Computed values

According to HSE06+D3, Ga2GeTe2 (R3m, No. 160) has a ΔEf of -0.3 eV per atom.
According to r²SCAN, the (102) face of chalcopyrite beryllium silicon nitride has a surface formation energy of 2.9 J m⁻².
At the r²SCAN+rVV10 level, the (011) face of Cs4Cd2GeSiTe8 (Pca21, No. 29) (remark: perhaps lowered by a distortion) shows a surface formation energy of 0.3 J m⁻².
At the r²SCAN+U level, Hf3V4O16 (P-1, No. 2) (temperature: 300) shows a lattice thermal conductivity along the most conductive direction at 300 K (BTE, r2SCAN+U) of 2.66 W/(m K), an average lattice thermal conductivity of the isotopically pure crystal at 300 K (BTE, r2SCAN+U) of 2.46 W/(m K), a four-phonon contribution to the total scattering rate of heat-carrying phonons at 300 K (BTE, r2SCAN+U) of 4.2 %, a phonon mean free path at 50% cumulative lattice thermal conductivity at 300 K (BTE, r2SCAN+U) of 20.7 nm, a lattice thermal conductivity along the a axis at 300 K from the Boltzmann transport equation with r2SCAN+U of 2.51 W/(m K) and a κ_lat,b (300 K, BTE, r²SCAN+U) of 2.28 W/(m K).
According to r²SCAN+rVV10, CuBe2AlTe4 (I-4) has a net magnetic moment μ of 0.0 Bohr magnetons per atom.
At the r²SCAN+rVV10 level, MgSb2Se2S2 (R-3m, No. 166) shows a calculated electronic band gap of 0.7 eV.
At the r²SCAN level, D03 triiron aluminide shows a density of 6.67 g/cm^3, a decomposition energy ΔEd (compound minus competing phases) of 46 meV atom⁻¹, a cohesive energy Ec of 4.54 eV per atom and a DOS at the Fermi level of 1.13 per eV per atom. When Fe3Al (Fm-3m) is measured, the density is 6720 kg/m³ (DO3, nominal Fe3Al, alloy listed with about 2.5 wt% Cr and 1 wt% Nb).
At the r²SCAN level, tetragonal perovskite TiSnO3 (P4mm, No. 99) shows an atomic volume of 13 A^3/atom.
At the r²SCAN level, zircon-type lanthanum vanadate shows a shear modulus of 35 GPa and a modulus of elasticity of 95 GPa.
According to r²SCAN+rVV10 with independent particles and HSE06's gap, where absorption reaches 1 per μm, sodium pentazolate (C2/c, No. 15) (gap: HSE06, wavelength: 589, thickness: 500) (remark: by direct transitions alone, 0.13 eV above the indirect gap) has an E(α = 1 μm⁻¹) of 7.53 eV.
At the r²SCAN+rVV10 level, ordered CoSb2.25As0.75 (R3, No. 146) shows a minimum directional electron effective mass of 0.81 m_e, an electron effective mass in the heaviest direction of 1.14 m_e, an energy separation to the next conduction band at the CBM of 0.04 eV, a minimum CB to CB+1 separation ΔE_min around the CBM of 0.00 eV, an abs(Ec↑ − Ec↓) of 0.00 eV and a mh* along the lightest direction of 0.12 m_e.
According to HSE, Y5Bi2O6F9 (Cm) has a thermal-conductivity-weighted median phonon mean free path at 300 K from HSE06 BTE calculations of 11.6 nm, an average isotopically pure lattice thermal conductivity at 300 K (BTE, HSE06) of 1.53 W/(m K) and a fraction of the scattering of heat-carrying phonons arising from four-phonon (4ph) processes in an HSE06 Boltzmann transport calculation at 300 K of 10.0 %.
At the HSE level, ordered Zr0.5Ti0.5O2 (C2, No. 5) shows a calculated electronic band gap of 4.1 eV. When Zr0.5Ti0.5O2 (alloy, Pbcn) is measured, the band gap is 3.65 eV (diffuse reflectance at room temperature).
According to r²SCAN, orthorhombic CaNbO3 has a calculated electronic band gap of 0.0 eV.
At the r²SCAN level, dzharkenite (iron diselenide) shows a bulk modulus B0 of 124 GPa. When FeSe2 (marcasite, Pnnm) is measured, the bulk modulus is 114.1 GPa (single crystal, 298 K, third-order Birch-Murnaghan fit, K0' fixed at 4.6, single-crystal X-ray diffraction).
According to Boltzmann equation in r²SCAN+U, BiNiO4 (I41md, No. 109) (remark: without scattering by spins) has a κL,max/κL,min at 300 K from the r²SCAN+U phonon BTE of 1.56, a minimum over directions of the lattice thermal conductivity κl at 300 K from Boltzmann transport using r2SCAN with a Hubbard U correction of 6.53 W/(m K), a κl,avg (300 K, phonon BTE, r2SCAN+U) of 7.74 W/(m K) and a r2SCAN+U direction-averaged lattice thermal conductivity κL for 50 nm grains at 300 K of 4.3 W/(m K).